{"compound": "germanium disulphide", "space_group": "I-42d, tetragonal", "system": "temperature: 300", "method": "Boltzmann equation in PET-OMAD, on a structure that the potential relaxed and DFT didn't", "relative weight of the Wigner coherence term in κ_lat at 300 K (BTE with an ML interatomic potential) [%]": 2.26, "4ph share of the total scattering rate of heat-carrying phonons at 300 K (phonon BTE with an ML potential) [%]": 17.7, "thermal-conductivity-weighted median phonon mean free path at 300 K from the BTE with a machine-learning interatomic potential [nm]": 21.1, "lattice contribution to the a-axis thermal conductivity at 300 K (MLFF + BTE) [W/(m K)]": 3.62, "b-axis lattice thermal conductivity at 300 K (machine-learned interatomic potential, phonon BTE) [W/(m K)]": 3.62, "κph ∥ c (300 K, BTE, ML potential) [W/(m K)]": 5.07}
{"compound": "ordered Hg0.2Cd0.8S", "space_group": "R3m, rhombohedral", "system": "temperature: 300", "method": "Boltzmann equation in PET-MAD, on a structure that the potential relaxed and DFT didn't", "relative weight of the Wigner coherence term in κ_lat at 300 K (BTE with an ML interatomic potential) [%]": 5.90, "4ph share of the total scattering rate of heat-carrying phonons at 300 K (phonon BTE with an ML potential) [%]": 29.0, "thermal-conductivity-weighted median phonon mean free path at 300 K from the BTE with a machine-learning interatomic potential [nm]": 19.3, "lattice contribution to the a-axis thermal conductivity at 300 K (MLFF + BTE) [W/(m K)]": 2.91, "b-axis lattice thermal conductivity at 300 K (machine-learned interatomic potential, phonon BTE) [W/(m K)]": 2.91, "κph ∥ c (300 K, BTE, ML potential) [W/(m K)]": 1.21}
{"compound": "potassium metatantalate", "space_group": "Pm-3m, cubic", "system": "temperature: 300", "method": "Boltzmann equation in PET-MAD, on a structure that the potential relaxed and DFT didn't", "relative weight of the Wigner coherence term in κ_lat at 300 K (BTE with an ML interatomic potential) [%]": 10.76, "4ph share of the total scattering rate of heat-carrying phonons at 300 K (phonon BTE with an ML potential) [%]": 29.0, "thermal-conductivity-weighted median phonon mean free path at 300 K from the BTE with a machine-learning interatomic potential [nm]": 2.8, "lattice contribution to the a-axis thermal conductivity at 300 K (MLFF + BTE) [W/(m K)]": 5.47, "b-axis lattice thermal conductivity at 300 K (machine-learned interatomic potential, phonon BTE) [W/(m K)]": 5.47, "κph ∥ c (300 K, BTE, ML potential) [W/(m K)]": 5.47, "observed": "thermal conductivity 13.4 W/(m K) (300 K, 3-omega), thermal conductivity 13.1 W/(m K) (300 K)"}
{"compound": "MgAlSiN3", "space_group": "Cc", "system": "temperature: 300", "method": "Boltzmann equation in PET-MAD, on a structure that the potential relaxed and DFT didn't", "relative weight of the Wigner coherence term in κ_lat at 300 K (BTE with an ML interatomic potential) [%]": 0.31, "4ph share of the total scattering rate of heat-carrying phonons at 300 K (phonon BTE with an ML potential) [%]": 2.0, "thermal-conductivity-weighted median phonon mean free path at 300 K from the BTE with a machine-learning interatomic potential [nm]": 163.7, "lattice contribution to the a-axis thermal conductivity at 300 K (MLFF + BTE) [W/(m K)]": 75.83, "b-axis lattice thermal conductivity at 300 K (machine-learned interatomic potential, phonon BTE) [W/(m K)]": 62.66, "κph ∥ c (300 K, BTE, ML potential) [W/(m K)]": 74.34}
{"compound": "dibismuth triselenide", "space_group": "R-3m, rhombohedral", "system": "temperature: 300", "method": "Boltzmann equation in PET-MAD, on a structure that the potential relaxed and DFT didn't", "relative weight of the Wigner coherence term in κ_lat at 300 K (BTE with an ML interatomic potential) [%]": 8.05, "4ph share of the total scattering rate of heat-carrying phonons at 300 K (phonon BTE with an ML potential) [%]": 8.3, "thermal-conductivity-weighted median phonon mean free path at 300 K from the BTE with a machine-learning interatomic potential [nm]": 26.5, "lattice contribution to the a-axis thermal conductivity at 300 K (MLFF + BTE) [W/(m K)]": 2.40, "b-axis lattice thermal conductivity at 300 K (machine-learned interatomic potential, phonon BTE) [W/(m K)]": 2.40, "κph ∥ c (300 K, BTE, ML potential) [W/(m K)]": 0.77, "observed": "thermal conductivity 2.39 W/(m K) (in the basal plane, 300 K, less the electrons' part, lattice part), thermal conductivity 2.4 W/(m K) (tetradymite, 300 K)"}
{"compound": "HgZnSeS", "space_group": "R3m", "system": "temperature: 300", "method": "Boltzmann equation in PET-MAD, on a structure that the potential relaxed and DFT didn't", "relative weight of the Wigner coherence term in κ_lat at 300 K (BTE with an ML interatomic potential) [%]": 4.00, "4ph share of the total scattering rate of heat-carrying phonons at 300 K (phonon BTE with an ML potential) [%]": 32.0, "thermal-conductivity-weighted median phonon mean free path at 300 K from the BTE with a machine-learning interatomic potential [nm]": 10.9, "lattice contribution to the a-axis thermal conductivity at 300 K (MLFF + BTE) [W/(m K)]": 2.17, "b-axis lattice thermal conductivity at 300 K (machine-learned interatomic potential, phonon BTE) [W/(m K)]": 2.17, "κph ∥ c (300 K, BTE, ML potential) [W/(m K)]": 0.89}
{"compound": "cubic boron monophosphide", "system": "temperature: 300", "method": "Boltzmann equation in PET-MAD, on a structure that the potential relaxed and DFT didn't", "relative weight of the Wigner coherence term in κ_lat at 300 K (BTE with an ML interatomic potential) [%]": 0.22, "4ph share of the total scattering rate of heat-carrying phonons at 300 K (phonon BTE with an ML potential) [%]": 2.1, "thermal-conductivity-weighted median phonon mean free path at 300 K from the BTE with a machine-learning interatomic potential [nm]": 554.3, "lattice contribution to the a-axis thermal conductivity at 300 K (MLFF + BTE) [W/(m K)]": 451.84, "b-axis lattice thermal conductivity at 300 K (machine-learned interatomic potential, phonon BTE) [W/(m K)]": 451.84, "κph ∥ c (300 K, BTE, ML potential) [W/(m K)]": 451.84, "observed": "thermal conductivity 540 W/(m K), thermal conductivity 4.6 W/(cm K) (zincblende)"}
{"compound": "Hf2Ba3O7", "space_group": "I4/mmm, tetragonal", "system": "temperature: 300", "method": "Boltzmann equation in PET-MAD, on a structure that the potential relaxed and DFT didn't", "relative weight of the Wigner coherence term in κ_lat at 300 K (BTE with an ML interatomic potential) [%]": 9.00, "4ph share of the total scattering rate of heat-carrying phonons at 300 K (phonon BTE with an ML potential) [%]": 11.1, "thermal-conductivity-weighted median phonon mean free path at 300 K from the BTE with a machine-learning interatomic potential [nm]": 13.6, "lattice contribution to the a-axis thermal conductivity at 300 K (MLFF + BTE) [W/(m K)]": 5.17, "b-axis lattice thermal conductivity at 300 K (machine-learned interatomic potential, phonon BTE) [W/(m K)]": 5.17, "κph ∥ c (300 K, BTE, ML potential) [W/(m K)]": 2.80}